Computed values

- Ba2LiAuAs2 (space group P-6m2), (10-10)-plane biaxial strain: -1%: HISS+SOC E_strain 1.794 meV atom⁻¹, average in-plane normal stress (+ tensile, − compressive) -1.095 GPa
- Sc3GaO (space group Pm-3m): HSE06 hybrid DFT average DOS within approximately ±0.2 eV of the Fermi level 0.475 states/eV per atom
- L10 AuCu: DFT (PBEsol) atomic volume 14.2 Å^3/atom [measured: volume = 14.39 Å³/atom (diffraction)]
- Ca2Ge4AsP3 (space group Pm): r2SCAN+rVV10 atomic volume 20.9 Å^3/atom
- ScHfRh2 (space group Fm-3m): MS2 atomic volume 16.8 Å^3/atom
- ScZn2 (space group Cmmm): HSE06 hybrid DFT (remark: doubtful: it includes the strain energy of another functional's geometry) total energy with respect to the P6/mmm structure 1.36 meV atom⁻¹
- In2AlBAs4 (space group Amm2): DFT (PBEsol) minimum optical phonon frequency ω_min at the Γ point (imaginary modes negative) 41.89 cm^-1
- In7P3AsSb3 (space group R3m): PET-MAD-S 1.6+D3(BJ) (machine-learned potential) Hill shear modulus 24.19 GPa, aggregate Young's modulus Y (VRH) 63.21 GPa, C11 90.00 GPa, C12 37.87 GPa, C13 32.96 GPa, C33 103.0 GPa
- La6MoO12 (space group R-3): TM (remark: doubtful: it includes the strain energy of another functional's geometry) enthalpy of formation -3.27 eV/atom
- HfTa2C3 (space group P-3m1): MACE-MPA-0 (machine-learned potential) minimum optical phonon frequency ω_min at the Γ point (imaginary modes negative) 73.51 cm^-1
- orthorhombic NiGe (space group Pnma), -2% biaxial strain in the (001) plane: WC average DOS within approximately ±0.2 eV of the Fermi level 0.360 states/eV per atom, average in-plane normal stress (+ tensile, − compressive) -4.519 GPa
- magnesium boronitride (Mg3BN3) (space group P63/m): DFT (PBEsol) m_e* 0.31 m₀
- Ca2RuN2 (space group I4/mmm): r2SCAN+rVV10 average DOS within approximately ±0.2 eV of the Fermi level 0.451 states/eV per atom
- IrSnTe4 (space group C2/m), +4.5% [001] uniaxial strain, lateral dimensions fixed: HSE06 hybrid DFT calculated E_gap 0.00 eV
- Sr2ZnCd3Al2Si2 (space group C2): DFT (PBEsol) enthalpy of formation -0.28 eV/atom
- Ra2SrS3 (space group Immm): r2SCAN meta-GGA (remark: doubtful) m_e* 0.45 m₀